Simulation summary

1. Mn3Fe6Pt2Pd in Pmm2, Ir_Pt (next to 6 Fe, 6 Mn, 1 Pd and 1 Pt), 1 in 4: r2SCAN density of states within about 0.4 eV of the Fermi level 0.623 states/eV per atom, spin polarisation near the Fermi level -48.35 %, net spin moment of the cell 60.28 μB, largest spin moment on one atom 3.892 μB
2. α-Si3N4 in P31c, Pd_Si (site 1 of 2), 1 in 12: r²SCAN+D3(BJ)-ATM calculated widest gap near the Fermi level 2.517 eV, calculated gap between filled and empty levels 0.444 eV; vs observed: undoped Si3N4 (P31c): optical gap = 5.6 eV (powder, diffuse reflectance edge)
3. TiIrCuAl in F-43m: PET-OMAD-S (machine-learned potential) formation energy -0.66 eV per atom
4. MgLa2Y in I-4m2, (100) surface, 12.3 Å film: LDA+SOC work function 3.12 eV
5. Cr2Ga2SeS5 in Cm: HSE06 (remark: doubtful: it includes the strain energy of another functional's geometry) energy of mixing from CrGaSe3 and CrGaS3 in the Cmc21 structure 4.808 meV/atom
6. CdHg2Te3 in Pmm2, Va_Hg⁰ (site 3 of 3), 24-atom cell, from the pure elements: MACE-MPA-0 (machine-learned potential) formation energy 1.04 eV
7. Ta2Te3 in C2/m: r²SCAN+D3(BJ) volume 26.3 Å³ per atom; vs observed: volume = 25.83 Å³/atom (diffraction)
8. Mg5Zn(10-10) surface in R32, 9.2 Å film: HISS work function 3.68 eV
9. Mg3La4Y in P4/mmm, Sr substituting for La (13-fold site), 1 in 16: r2SCAN lattice constant a 3.963 Å, lattice constant c 16.78 Å, mean distance from the doped site to its 13 nearest neighbours 3.783 Å, change in volume per atom 0.939 %
10. Hf3TiS8 in R-3m, sheet, 1 layer: rVV10 cleavage energy 0.35 J/m²
11. K2YSbS4 in P2/m: ωB97X calculated widest gap near the Fermi level 6.745 eV, calculated gap between filled and empty levels 6.745 eV
12. CsI4 in P21/c: r2SCAN shortest distance between two atoms 2.808 Å